tetragonal Ti$_{3}$Ru (P4/mmm), (110) surface plane, 6.4 Å slab; hybrid DFT (HSE06); theoretical band gap E$_{g}$: 0.00 eV
Mg5Au6Ga (C2/m); PBEsol+SOC (remark: doubtful); N(E) within ~0.4 eV of E$_{F}$: 0.316 states/eV per atom
monoclinic NaAuO$_{2}$ (P2$_{1}$/m), neutral Au self-interstitial, 32-site supercell, all Δμ = 0 relative to the elemental phases; vdW-DF-C09 (remark: doubtful: it includes the strain energy of another functional's geometry); ΔE$_{f}$: 2.50 eV
orthorhombic ordered SnS$_{0.5}$Se$_{0.5}$ (Pmc2$_{1}$), ultrathin sheet, number of layers: 2; HSE06@PBE; theoretical band gap E$_{g}$: 1.27 eV
HfSeH2 (R-3m); r2SCAN+rVV10; theoretical max. energy gap near E$_{F}$: 0.916 eV; theoretical highest occupied to lowest unoccupied eigenvalue gap: 0.916 eV
trigonal Ru$_{2}$RhAl$_{3}$ (P$\bar{3}$m1), (10$\bar{1}$0) surface plane, 18.2 Å slab; DFT (PBEsol); surface energy per unit area: 2.91 J/m^2
monoclinic ordered In$_{0.5}$Ga$_{1.5}$Te$_{5}$ (Cm); rev-vdW-DF2 (remark: doubtful); electron effective mass m*: 0.31 m₀
rhombohedral BaGdO$_{2}$ (R$\bar{3}$m), (11$\bar{2}$0) surface plane, 5.3 Å slab; DFT (PBEsol); average distance from each atom to its closest neighbor: 2.424 Å; film thickness measured between the outermost atomic centers: 4.407 Å; shortest interatomic distance: 2.286 Å
NbRhCo4 (F-43m), Fe substituting for Co, 1 in 16; DFT (r2SCAN); unit-cell parameter a: 6.679 Å; mean distance between the dopant and its 6 nearest neighbours: 2.365 Å; change in average atomic volume: 0.277 %
rhombohedral Mg$_{3}$Y$_{4}$Bi (R$\bar{3}$m), (11$\bar{2}$0) surface plane, 10.6 Å slab; r2SCAN+SOC; N(E) within ~0.2 eV of E$_{F}$: 0.913 states/eV per atom
monoclinic Cd$_{4}$Hg$_{3}$Se$_{3}$Te$_{4}$ (Cm), neutral Te vacancy (site 3 of 4), 42-site supercell, all Δμ = 0 relative to the elemental phases; rev-vdW-DF2 (remark: doubtful: it includes the strain energy of another functional's geometry); ΔE$_{f}$: 0.95 eV
Mn3Cu3Se8 (R-3m), Co substituting for Cu (4-fold site), 1 in 6; optB86b-vdW (remark: doubtful); N(E) within ~0.4 eV of E$_{F}$: 0.621 states/eV per atom; spin polarisation of the electronic states near the Fermi level: -5.61 %; net spin magnetisation per cell: 13.75 Bohr magnetons; maximum local spin moment: 2.597 Bohr magnetons
tetragonal CrGeO$_{4}$ (I4$_{1}$md); hybrid DFT (HSE06); maximum local spin moment: 1.862 Bohr magnetons
hexagonal Ti$_{3}$Co$_{2}$Au$_{3}$ (P$\bar{6}$2m); EAM (force field) (remark: without LO-TO splitting); top zone-centre optical mode: 283 cm^-1
KTaN2 (I-42d), neutral K vacancy, 32-atom cell; DFT (r2SCAN) (remark: doubtful: the moment doesn't fit the electron count, so bands are partly filled on this k-mesh); theoretical max. energy gap near E$_{F}$: 3.018 eV; theoretical highest occupied to lowest unoccupied eigenvalue gap: 0.000 eV; vs experiment: undoped KTaN2 (Pbca): band gap = 2.5 eV (powder, diffuse reflectance)
tetragonal CaYIn$_{6}$ (P4/mmm); SCAN+rVV10; N(E) within ~0.4 eV of E$_{F}$: 0.432 states/eV per atom
rhombohedral K$_{2}$TlSbCl$_{6}$ (R3), neutral K vacancy (site 2 of 2), 30-atom supercell; BLYP (remark: doubtful: the moment doesn't fit the electron count, so bands are partly filled on this k-mesh); net spin magnetisation per cell: 0.726 Bohr magnetons; maximum local spin moment: 0.085 Bohr magnetons
tetragonal Mg$_{5}$AuZn$_{2}$ (I4/mcm); DFT (PBEsol); formation energy per atom: -0.21 eV/atom
tetragonal TiTaNb (I4mm), (100) surface plane, 6.5 Å slab; DFT (PBEsol) (remark: doubtful: the cells may differ in a second way, such as a distortion that only some of them made, so their differences needn't come from the stated change); work function φ: 3.78 eV
tetragonal Ca$_{2}$PdIn$_{8}$ (P4/mmm); PET-MAD-S 1.6 (machine-learned potential); bulk modulus B: 47 GPa
TiNiGeSi (Pmn21), (100) surface, 3.8 Å film; vdW-DF-cx (remark: doubtful: it includes the strain energy of another functional's geometry); surface energy per unit area: 1.61 J/m^2
FeAuSb4 (P21/c); OFR2; N(E) within ~0.4 eV of E$_{F}$: 0.564 states/eV per atom
monoclinic BeZnS$_{2}$ (Cm), (11$\bar{2}$0) surface plane, 5.4 Å slab; DFT (PBEsol); conduction band minimum below the vacuum level: 4.03 eV
quaternary Heusler MnRhCoSn (F-43m); DFT (PBEsol); unit-cell parameter a: 6.076 Å; D$_{calc}$: 9.935 g/cm^3; average distance from each atom to its closest neighbor: 2.631 Å; shortest interatomic distance: 2.631 Å; vs experiment: a = 6.149 Å (powder XRD)
cubic Co$_{3}$Si$_{7}$ (Im$\bar{3}$m); DFT (r2SCAN); theoretical max. energy gap near E$_{F}$: 0.276 eV; theoretical highest occupied to lowest unoccupied eigenvalue gap: 0.276 eV
MgSiPAs (I212121); MGGAC; theoretical band gap E$_{g}$: 2.00 eV
tetragonal Sc$_{2}$TiNbGe$_{2}$ (P$\bar{4}$m2); PET-OMAD-S (machine-learned potential); VRH shear modulus G: 41.92 GPa; Young's modulus (Voigt–Reuss–Hill average): 109.9 GPa; C$_{11}$: 121.2 GPa; C$_{12}$: 99.10 GPa; C$_{13}$: 59.64 GPa; C$_{33}$: 198.8 GPa
CaScPt2Al (I-4m2), (100) surface, 12.5 Å film; hybrid DFT (HSE06) (remark: doubtful: it includes the strain energy of another functional's geometry); surface energy per unit area: 1.16 J/m^2
monoclinic ZrSi$_{2}$O$_{6}$ (C2/c); DD-RSH-CAM; theoretical max. energy gap near E$_{F}$: 9.311 eV; theoretical highest occupied to lowest unoccupied eigenvalue gap: 9.311 eV
Cu2MoO5 (C2/m), neutral O vacancy (1-fold site), 32-atom cell; DFT (PBEsol) (remark: doubtful: the moment doesn't fit the electron count, so bands are partly filled on this k-mesh); N(E) within ~0.4 eV of E$_{F}$: 0.328 states/eV per atom; spin polarisation of the electronic states near the Fermi level: -13.83 %; net spin magnetisation per cell: 5.553 Bohr magnetons; maximum local spin moment: 0.507 Bohr magnetons
monoclinic Nb$_{2}$WS$_{6}$ (C2/m), ultrathin sheet, number of layers: 1; PBEsol+DMFT; largest long-lived d-shell local moment in the paramagnetic state: 0.113 Bohr magnetons; max. instantaneous d moment: 1.662 Bohr magnetons; effective mass enhancement: 1.043
trigonal Pb$_{3}$Se$_{2}$Te (P$\bar{3}$m1), (11$\bar{2}$0) surface plane, 6.6 Å slab; hybrid DFT (HSE06); conduction band minimum below the vacuum level: 4.32 eV